Calculated properties

crystal  space group  theory  result  measured
CaSn(BO3)2  R-3c, rhombohedral  DFT (r2SCAN)  computed minimum direct band gap 5.05 eV  -
LiScS2  R-3m, rhombohedral  hybrid DFT (HSE06)  computed minimum direct band gap 3.64 eV; mass per unit volume 2.71 g/cc; decomposition energy ΔE_d (compound minus competing phases) -79 meV per atom  -
Rb2MgHgF6  P4/mmm, tetragonal  hybrid DFT (HSE06)  computed minimum direct band gap 4.93 eV  -
AgCuFe2Te4  I-42m, tetragonal  hybrid DFT (HSE06)  computed minimum direct band gap 1.36 eV  -
Sr2Ni2O3F2  Fmmm  hybrid DFT (HSE06)  computed minimum direct band gap 1.58 eV  -
Li2CoCl4  Cmmm, orthorhombic  r2SCAN+U  computed minimum direct band gap 3.32 eV  -
La2Cu2O5  Pbam, orthorhombic  DFT (r2SCAN)  computed minimum direct band gap 1.09 eV  -
gamma-LiBO2  -  r2SCAN+D4  computed minimum direct band gap 8.27 eV  LiBO2 (P21/c): optical gap 7.56 eV (vacuum-UV transmission cutoff)
CaTiN2  I-42d, tetragonal  HSEsol  computed minimum direct band gap 3.82 eV; mass per unit volume 3.46 g/cc  -
pseudo-hollandite RbCr5Se8  -  DFT (r2SCAN)  computed minimum direct band gap 0.85 eV  -
Ta3PoI5  P-1  hybrid DFT (HSE06)  computed minimum direct band gap 1.16 eV  -
BaFeO3  C2/m, monoclinic  r2SCAN+U  computed minimum direct band gap 1.88 eV  -
post-perovskite NaMgF3  -  hybrid DFT (HSE06)  computed minimum direct band gap 9.10 eV; mass per unit volume 3.11 g/cc; decomposition energy ΔE_d (compound minus competing phases) 31 meV per atom  NaMgF3 (orthorhombic perovskite (neighborite), Pnma): density 3.06 g/cm³
Tl3PaS4  I-43m, cubic  hybrid DFT (HSE06)  computed minimum direct band gap 1.77 eV  -
wurtzite-derived BeSiN2  -  DFT (r2SCAN)  computed minimum direct band gap 5.96 eV  -
CsNaBe2O3  Cm, monoclinic  hybrid DFT (HSE06)  computed minimum direct band gap 4.45 eV  -
CsLiCd3Te4  C222, orthorhombic  r2SCAN+rVV10  computed minimum direct band gap 1.52 eV  -
BaSrAsI  P6_3mc, hexagonal  DFT (r2SCAN)  computed minimum direct band gap 1.81 eV  -
K2AuO  Pnnm, orthorhombic  hybrid DFT (HSE06)  computed minimum direct band gap 2.64 eV  -
tetragonal TlSe  I4/mcm, tetragonal  HSEsol  computed minimum direct band gap 0.96 eV; computed E_gap with SO coupling 0.44 eV; mass per unit volume 8.50 g/cc; decomposition energy ΔE_d (compound minus competing phases) -29 meV per atom  smallest direct gap 0.99 eV (in the basal plane, polarised optical measurement), band gap 0.75 eV (tetragonal), density 8.15 g/cm³ (tetragonal)
NaCrSe  P4/nmm  hybrid DFT (HSE06)  computed minimum direct band gap 0.25 eV  -
Li5FeN3  Cc  hybrid DFT (HSE06)  computed minimum direct band gap 1.12 eV  -
BaCu3InS4  Ama2, orthorhombic  hybrid DFT (HSE06)  computed minimum direct band gap 2.03 eV  band gap 2.02 eV (UV-vis diffuse reflectance)
BaLa2S4  Pm, monoclinic  DFT (r2SCAN)  computed minimum direct band gap 2.68 eV  -